Simulation summary

When Li5AgO2S (space group P4/mmm, #123) is calculated with optB88-vdW (remark: doubtful), the mh* (harmonic average over directions) is 1.211 m0.
When As2Te2S (space group R3m, #160) is calculated with SevenNet-l3i5+D3(BJ) (machine-learned potential), the cell volume per atom is 23.6 Å³ per atom.
When In5P4As (space group R3m) is calculated with DFT (r2SCAN), the heat of formation is -0.37 eV atom⁻¹.
When A15 Nb3Pt (space group Pm-3n, #223) is calculated with WC, the average DOS within approximately ±0.2 eV of the Fermi level is 1.228 states/eV per atom.
When YGaN2 (space group P3m1) is calculated with DFT (PBE), the calculated Eg (direct) is 1.333 eV.
When rhombohedral BiFeO3 (space group R3c) is calculated with DFT (PBE) (remark: doubtful), the calculated band-gap energy is 1.04 eV.
When ZnLu2S4 (space group Fd-3m, #227) is calculated with DFT (PBE) (remark: doubtful: it includes the strain energy of another functional's geometry), the heat of formation is -1.67 eV atom⁻¹.
We ran PET-OMAD-S (machine-learned potential) on YSc5N6 (space group P-3m1, #164) (under biaxial strain of +1.2% in the (0001) plane) and found that its cell volume per atom is 11.9 Å³ per atom.
When PbSiC2 (space group R3m, #160) is calculated with DFT (PBE), the mh* (harmonic average over directions) is 0.240 m0.
We ran PET-OMAD-S+D3(BJ) (machine-learned potential) on PbZn5Se3Te3 (space group P3m1, #156) (remark: without LO-TO splitting) and found that its highest phonon wavenumber at q = 0 (without LO–TO splitting) is 228 cm⁻¹.
When Cu2PbSnS5 (space group P3m1, #156) (at a pressure of 0.5 GPa) is calculated with rev-vdW-DF2, the cell volume per atom is 19.2 Å³ per atom.
We ran DFT (LDA) on 4H-silicon carbide (space group P63mc, #186) ((11-20) in-plane biaxial strain of +2%, no out-of-plane cell relaxation) and found that its mh* (harmonic average over directions) is 0.679 m0, its E_strained − E_unstrained is 14.37 meV/atom and its mean in-plane stress σ∥ (positive = tensile) is 10.80 GPa. Experimentally, unstrained SiC (4H, P63mc) has a hole mass of 1 m_e (density-of-states).
We ran DFT (LDA) on CdMnSe2 (space group R-3m, #166) (under biaxial strain of +2.4% in the (0001) plane) and found that its average DOS within approximately ±0.4 eV of the Fermi level is 0.161 states/eV per atom, its highest spin moment of any atom is 4.566 Bohr magnetons, its E_strained − E_unstrained is 7.641 meV/atom and its mean in-plane stress σ∥ (positive = tensile) is 2.595 GPa.
We ran DFT (PBE) on HfCo2Si2 (space group I4/mmm) and found that its cell volume per atom is 13.3 Å³ per atom.
We ran DFT (PBE) on PtNi3Ge2Si2 (space group P4mm) (-1% biaxial strain in the (001) plane) and found that its εzz (z normal to the (001) plane) is 0.800 %.
When C11b tungsten disilicide (under biaxial strain of -3.6% in the (001) plane) is calculated with DFT (PBEsol), the cell volume per atom is 12.6 Å³ per atom. Measurements on unstrained WSi2 (I4/mmm) find a volume of 13.48 Å³/atom (diffraction).
When PdTeSe (space group C2/m, #12) (+1.5% uniaxial deformation along [010]) is calculated with DFT (PBE), the cell volume per atom is 22.9 Å³ per atom.
We ran DFT (LDA) on PbPd3S4 (space group Pmmm, #47) and found that its average DOS within approximately ±0.2 eV of the Fermi level is 0.375 states/eV per atom.
When HfZr3O8 (space group I-42m) (-0.8% biaxial strain in the (110) plane) is calculated with DFT (PBE), the E_strained − E_unstrained is 1.293 meV/atom and the mean in-plane stress σ∥ (positive = tensile) is -2.046 GPa.
When Fe2PtPd9 (space group P4/mmm, #123) (at the lattice parameters of Fe2PtNi9) is calculated with RPBE, the net spin moment is 0.72 Bohr magnetons per atom.
When NbW3 (space group P2/m) is calculated with DFT (PBEsol), the calculated band-gap energy is 0.00 eV.
When Ni3In2PBr (space group R3m) is calculated with DFT (PBEsol), the bulk modulus B0 is 86 GPa.
We ran DFT (PBEsol) on ordered Ga0.8In0.2N (space group R-3m, #166) (remark: without LO-TO splitting) and found that its highest phonon wavenumber at q = 0 (without LO–TO splitting) is 622 cm⁻¹.
We ran DFT (PBE) on ordered Cs0.5Rb0.5SnCl3 (space group P4/mmm, #123) (at a pressure of 4 GPa) and found that its calculated band-gap energy is 0.00 eV.